First-principles data

CuPdCoFe3 in P3m1 by PBEsol => bulk modulus 198 GPa
SnAlBa2P in P21/m by PET-OMat-S (machine-learned potential) => bulk modulus 27 GPa
Nb15Ti in Pm-3m by HISS => bulk modulus 182 GPa
MgBa2SO6 in Fm-3m by PBEsol => bulk modulus 138 GPa
Co4MoTa5 in P4/mmm by MACE-MPA-0 (machine-learned potential) => bulk modulus 207 GPa
CsKSn2As2 in P3m1 by PET-OMat-S+D3(BJ) (machine-learned potential) => bulk modulus 27 GPa
Nb4ZrC4 in I4/m by PET-MAD-S 1.6 (machine-learned potential) => bulk modulus 211 GPa
Ni5Mn4 in I4/mmm by r2SCAN (remark: not the ground state) => bulk modulus 130 GPa
rock-salt tin selenide, geometry optimized from Pmmn by r²SCAN+rVV10 => bulk modulus 57 GPa; vs experiment: SnSe (alpha-SnSe, GeS type, orthorhombic Pnma): bulk modulus = 31.1 GPa (synchrotron powder XRD in DAC)
PdNa2Br6 in R-3 by LDA => bulk modulus 29 GPa
Hg2SiSe4 in I-42m, same cell size and shape as Hg2SiS4 by r2SCAN => bulk modulus 55 GPa
GaTi3Mn2S8 in R-3m, same cell size and shape as Mn2Cr3GaS8 by PBEsol => bulk modulus 90 GPa